Calculated properties

Formula  Symmetry  System  Functional  Remark  Result  observed
γ-TiAl  -  -  PET-MAD-S 1.6 (machine-learned potential)  -  shear modulus (VRH average) 71.11 GPa; isotropic Young's modulus in the Voigt–Reuss–Hill (VRH) scheme 176.5 GPa; elastic stiffness c11 217.3 GPa; elastic stiffness c12 36.30 GPa; elastic stiffness c13 88.05 GPa; elastic stiffness c33 163.7 GPa  TiAl (L1_0, P4/mmm): Young's modulus 173 GPa (298 K); TiAl (γ, P4/mmm): shear modulus 75.7 GPa (298 K)
ordered AlW$_{0.5}$Mo$_{0.5}$  C2/m  -  rSCAN  -  average volume per atom 15.1 A^3/atom  -
Bi$_4$Sb$_2$Te$_5$Se  P3m1  -  PBE  doubtful: it includes the strain energy of another functional's geometry  formation energy from the elements -0.16 eV per atom  -
Ga$_3$As$_2$Sb  Cm  -  PBE  -  minimum distance from Ga to its nearest neighbors 2.477 Å; maximum first-shell bond length around gallium 2.663 Å  -
cubic DyRh₃C  Pm3̄m  -  MACE-MPA-0 (machine-learned potential)  -  average volume per atom 14.4 A^3/atom  -
ordered CoGe$_{0.5}$Si$_{0.5}$  P2$_1$  under uniaxial strain of +1% in the [010] direction  r2SCAN  -  computed energy band gap 0.00 eV  -
Co-Ni-Sn compound CoNiSn$_2$  P$\bar{3}$m1  -  PBEsol  -  average volume per atom 16.6 A^3/atom  -
Sr$_6$SnPbO$_2$ (strontium tin lead oxide)  P4/mmm  P4/mmm configuration, 33% heteroatomic pairs  PET-MAD-S 1.6 (machine-learned potential)  -  total energy with respect to the Fm$\bar{3}$m-ordered phase -0.291 meV/atom  -
ThIr2Si2  P4/nmm  -1.5% biaxial strain in the (001) plane  PBEsol  -  wavenumber of the lowest-lying optical phonon at the Brillouin zone centre (negative if imaginary) 81.58 cm^-1  -
ordered In$_{0.5}$Ga$_{0.5}$P  P3m1  +4.5% (0001) biaxial strain, out-of-plane dimension fixed  GFN1-xTB (tight binding)  -  wavenumber of the lowest-lying optical phonon at the Brillouin zone centre (negative if imaginary) 45.60 cm^-1  -
In$_8$AsPSb$_6$  Imm2  under uniaxial strain of -0.75% in the [100] direction  PBE  -  average volume per atom 34.2 A^3/atom  -
MnVO$_4$ (manganese vanadium oxide)  Pmn2$_1$  shear strain of +6.75% between the [100] and [001] directions  PET-OMat-S (machine-learned potential)  -  total energy per atom referenced to zero strain 8.952 meV/atom; shear component of the stress tensor 3.776 GPa  -
ZrTi$_2$Si$_2$Ge  Cmmm  under uniaxial strain of +1.5% in the [100] direction  rSCAN  -  electronic density of states near the Fermi level (within about 0.2 eV) 0.493 states/eV per atom; total energy per atom referenced to zero strain 1.782 meV/atom; uniaxial stress σ (positive in tension) 2.280 GPa  -
Cu$_2$In$_2$S$_3$Se  C2  -  PBE  without LO-TO splitting  top zone-centre optical mode 292 cm^-1  -
NbWReS$_6$ (niobium tungsten rhenium sulfide)  -  2D sheet, +2.4% in-plane biaxial strain  GLLB-SC  -  electron effective mass 1.17 m_e  -
wurtzite CdSe  P63mc  on the lattice of CdS  PBE+D3(BJ)  without LO-TO splitting  top zone-centre optical mode 227 cm^-1  -
Ta3TiVC5  I4mm  +2.25% uniaxial strain along [001]  PBE  -  mean strain normal to the load axis -0.332 %  -
ordered Sc$_{0.75}$In$_{0.25}$N  R$\bar{3}$m  -  PET-OMat-S (machine-learned potential)  -  average volume per atom 11.9 A^3/atom  -
Ge$_2$SiN$_4$  Cc  ε = -3% along [010], all other strain components zero  PBEsol  -  electron effective mass 0.33 m_e  -
Pt-Ni compound PtNi$_3$  Cmmm  shear strain of +1.5% between the [010] and [100] directions  PBEsol  -  electronic density of states near the Fermi level (within about 0.2 eV) 1.598 states/eV per atom; spin polarization around the Fermi energy -67.78 %; largest local magnetic moment (spin contribution) 0.755 μB; total energy per atom referenced to zero strain 1.181 meV/atom; shear component of the stress tensor 2.143 GPa  -
TaNbCN  P4/mmm  ε = +4.5% along [001], all other strain components zero  r2SCAN  -  electronic density of states near the Fermi level (within about 0.2 eV) 0.392 states/eV per atom; average electron speed at the Fermi level 8.294 10⁵ m/s; total energy per atom referenced to zero strain 39.65 meV/atom; uniaxial stress σ (positive in tension) 23.91 GPa  -
lautite (CuAsS)  -  -1% biaxial strain parallel to (010)  PET-OMAD-S (machine-learned potential)  -  average volume per atom 18.7 A^3/atom  unstrained CuAsS (Pnma): volume 19.37 Å³/atom (diffraction)
Ga$_2$ScInO$_6$ (gallium scandium indium oxide)  R3  -3% (0001) biaxial strain, out-of-plane dimension fixed  r2SCAN  -  computed smallest direct gap 4.117 eV  -
ZnSc2Se2Te2  C2  -  PBEsol  -  mass density 4.474 g/cm3; mean nearest-neighbor separation 2.549 Å; lattice constant a 8.389 Å; unit-cell parameter b 11.87 Å; lattice constant c 5.758 Å; ∠(a, c) of the conventional cell 132.6 degrees  -